Simulation summary

crystal & symmetry & system & observed & functional & remark & result \\
\hline
NbSSe & - & nanosheet, +0.75% uniaxial strain in its plane, at right angles to a shortest lattice vector & - & GFN1-xTB (tight binding) & - & DOS near E$_F$ (about ±0.2 eV) 1.539 states/eV per atom; elastic strain energy 0.241 meV/atom; σ$_{2D}$ (uniaxial, tensile positive) 0.306 N/m \\
ordered MoS$_{0.5}$Se$_{1.5}$ & No. 187 & +1.5% biaxial strain in the (0001) plane & - & HSE06@PBE & - & computed min. direct gap 1.320 eV \\
BaSrTi2O6 & Cm & +1.5% shear strain between [100] and [010] & Ba0.5Sr0.5TiO3 (alloy, Pm-3m): optical gap = 3.96 eV (film) & r²SCAN & - & computed bandgap energy 2.4 eV \\
rhombohedral GeTe & - & +1.6% biaxial strain in the (11-20) plane & - & LDA & - & wavenumber of the lowest-lying optical phonon at the Brillouin zone centre (negative if imaginary) 86.41 cm-1 \\
RuPtNi2Ge4 & Pm & +2.4% biaxial strain in the (001) plane, other dimensions held & - & MACE-MPA-0 (machine-learned potential) & - & elastic strain energy 15.94 meV/atom; direction-averaged in-plane stress σ$_{ip}$ (positive for tension) 6.654 GPa \\
14H-SiC & - & - & SiC (3C, F-43m): smallest direct gap = 6.0 eV (298 K) & LDA & - & computed min. direct gap 2.933 eV \\
HfNBr & - & nanosheet & - & PET-OMat-S (machine-learned potential) & - & wavenumber of the lowest-lying optical phonon at the Brillouin zone centre (negative if imaginary) 48.21 cm-1 \\
ordered Al$_{0.75}$Ga$_{0.25}$H$_3$ & No. 166 & - & - & r²SCAN & - & incompressibility 37 GPa \\
LaFeRhGe$_4$ & No. 62 & - & - & PBE & - & E$_f$ -0.5 eV per atom \\
ψ-Au$_3$In$_2$ & - & -1.2% biaxial strain in the (0001) plane & - & PBE & - & mean atomic volume 22 Å³/atom \\
Ba$_2$Au$_2$CS & No. 187 & on the lattice of Ba2Ag2CS & - & WC & - & DOS near E$_F$ (about ±0.2 eV) 0.189 states/eV per atom \\
Na$_2$CrFeF$_6$ & No. 12 & -2% biaxial strain in the (001) plane & - & PBE & doubtful & DOS near E$_F$ (about ±0.2 eV) 0.480 states/eV per atom \\
WVO4 & Cmmm & - & - & PBE & - & computed bandgap energy 0.0 eV \\
Au & - & at 4 GPa & Au (Fm-3m) at ambient pressure: volume = 16.88 Å³/atom (293 K, diffraction) & SevenNet-l3i5 (machine-learned potential) & - & mean atomic volume 18 Å³/atom \\
Lu$_2$YSc$_3$O$_9$ & No. 156 & +3% biaxial strain in the (0001) plane, other dimensions held & - & AM05 & - & hole effective mass (harmonic mean over directions) 0.938 m_e \\
ordered Si$_{0.5}$Ge$_{0.5}$ & No. 160 & -0.5% biaxial strain in the (0001) plane & - & GFN1-xTB (tight binding) & - & wavenumber of the lowest-lying optical phonon at the Brillouin zone centre (negative if imaginary) 68.43 cm-1 \\
HgS & No. 63 & - & - & rev-vdW-DF2 & - & DOS near E$_F$ (about ±0.2 eV) 0.353 states/eV per atom; avg. Fermi velocity v$_F$ 6.667 10⁵ m/s \\
Fe$_5$Co$_2$ & No. 69 & +2.4% biaxial strain in the (001) plane, other dimensions held & - & MACE-MPA-0 (machine-learned potential) & - & elastic strain energy 20.37 meV/atom; direction-averaged in-plane stress σ$_{ip}$ (positive for tension) 10.94 GPa \\
Co$_2$InNi & No. 65 & - & - & MACE-MPA-0 (machine-learned potential) & - & E$_f$ 0.3 eV per atom \\
Hf$_4$N$_4$SO & No. 8 & - & - & SCAN & - & computed min. direct gap 3.532 eV \\
SmRuSi & No. 129 & - & saturation moment per atom = 0.05 μB (magnetization) & LDA & - & magnetic moment 2.1 μ_B/atom \\
RuWO$_5$ & No. 38 & -0.75% biaxial strain in the (100) plane & - & WC & doubtful: it includes the strain energy of another functional's geometry & elastic strain energy 5.167 meV/atom \\
ordered Mg$_{0.5}$Zn$_{0.5}$Br$_2$ & No. 10 & - & - & MACE-MPA-0+D3(BJ) (machine-learned potential) & - & wavenumber of the lowest-lying optical phonon at the Brillouin zone centre (negative if imaginary) 65.39 cm-1 \\
Fe$_3$CoNi$_2$ & No. 156 & - & - & PET-OMat-S (machine-learned potential) & - & mean atomic volume 11 Å³/atom \\
IrCuAl2 & P63mc & +2.4% uniaxial strain along [1-100], other dimensions held & - & PBEsol & - & DOS near E$_F$ (about ±0.2 eV) 0.423 states/eV per atom; elastic strain energy 6.643 meV/atom; applied uniaxial stress (σ > 0 for tension) 5.986 GPa \\
HfSiO4 & Fmmm & -2.4% uniaxial strain along [010], other dimensions held & - & r²SCAN & - & effective mass of electrons 0.74 m_e \\
Ti$_2$V$_2$Si$_3$Hf & No. 47 & - & - & PBEsol & - & mean atomic volume 15 Å³/atom \\
HfW$_2$N$_3$ & No. 164 & - & - & r²SCAN & - & mass density 15.29 g/cm³; mean distance to the closest neighbouring atom 2.192 Å; cell parameter a 3.225 Å; unit-cell parameter c 14.18 Å; avg. NN distance at the W site (6 neighbors) 2.195 Å \\
Au2ClBr & I41md & -1.2% biaxial strain in the (001) plane & - & PBE & - & computed bandgap energy 2.0 eV \\
Mo2SeS3 & - & sheet, -2.4% uniaxial strain along a shortest lattice vector & - & GFN1-xTB (tight binding) & - & effective mass of electrons 0.57 m_e \\
PtGe$_3$Se$_3$Te & No. 123 & +2% uniaxial strain along [110] & - & r²SCAN & - & elastic strain energy 1.962 meV/atom; applied uniaxial stress (σ > 0 for tension) 1.525 GPa \\
CeYAl$_4$ & No. 216 & - & - & PBE & - & mass density 4.502 g/cm³; mean distance to the closest neighbouring atom 2.954 Å; cell parameter a 7.922 Å; avg. NN distance at the Ce site (16 neighbors) 3.320 Å \\